First-principles data

Formula & Space group & System & experimental value & Method & Remark & Formation energy from the elements [eV per atom] \\
\hline
monoclinic potassium hexachlorostannate & - & - & K2SnCl6 (Fm-3m): formation enthalpy = -1482 kJ/mol (powder, 298 K, experimental value quoted from the HSC Chemistry 8 database) & GGA-PBE & - & -1.52 \\
Ni$_4$W$_5$Sb$_4$ & I4/m & - & - & GGA-PBE & - & 0.32 \\
AlMo$_4$Se$_8$ & F-43m & - & - & GGA-PBEsol & - & -0.66 \\
Ta3Ag & P2/m & - & - & PET-OMAD-S (machine-learned potential) & - & 0.23 \\
Cu$_2$MoV$_3$O$_8$ & C2/m & - & - & PBE+U & - & -1.95 \\
Ga$_3$Al$_4$As$_7$ & R3m & R3m chemical order, 29% hetero-pairs & - & PET-OMat-S (machine-learned potential) & - & -0.42 \\
Al$_2$CuRh & Fm-3m & - & - & PET-OMat-S (machine-learned potential) & - & -0.62 \\
SnGeSSe & R3m & - & - & DFT-LDA & doubtful: it relaxed to a cell whose proportions differ from the given one's by over 8% & -0.38 \\
Al3BN4 & Cmc21 & - & - & GGA-PBE & - & -1.13 \\
AlBP$_2$ & Pmma & - & - & PET-OMAD-S (machine-learned potential) & doubtful: it includes the strain energy of another functional's geometry & 0.19 \\
Hf3Zr4C2N5 & I4mm & - & - & GGA-PBE & doubtful: it includes the strain energy of another functional's geometry & -1.63 \\
Ba2LaNbO6 & C2/m & - & - & GGA-PBEsol & - & -3.12 \\
AlBiTi$_2$O$_6$ & P4/mmm & - & - & GGA-PBEsol & - & -2.18 \\
SnCs$_4$GeCl$_{12}$ & R-3m & - & - & PET-OMat-S (machine-learned potential) & - & -1.66 \\
Ru4GeSn3 & R3 & - & - & PET-MAD-S 1.6 (machine-learned potential) & - & -0.05 \\
WCoSi$_2$ & P4/mmm & - & - & PET-OMat-S (machine-learned potential) & - & -0.12 \\
Cu$_3$AuMg$_2$ & R-3m & - & - & PBE+D3 & doubtful: it includes the strain energy of another functional's geometry & -0.24 \\
TiMoGe4 & P2/c & - & - & BLYP & - & 0.02 \\
Pt$_2$SnTaS$_8$ & P2/m & - & - & rev-vdW-DF2 & - & -0.58 \\
Cd$_2$HfZrO$_6$ & No. 87 & - & - & vdW-DF-cx & doubtful: it includes the strain energy of another functional's geometry & -2.60 \\
cubic spinel nickel rhodite & - & - & - & TPSS & not the ground state; doubtful: it includes the strain energy of another functional's geometry & -0.66 \\
SiGa & F-43m & - & - & r²SCAN+rVV10 & doubtful: it includes the strain energy of another functional's geometry & 0.34 \\
Pb2RuSnO6 & P4/mmm & - & - & MACE-MPA-0 (machine-learned potential) & - & -1.26 \\
Li2SrTa2Te7 & I4/mmm & - & - & GGA-PBEsol & - & -0.42 \\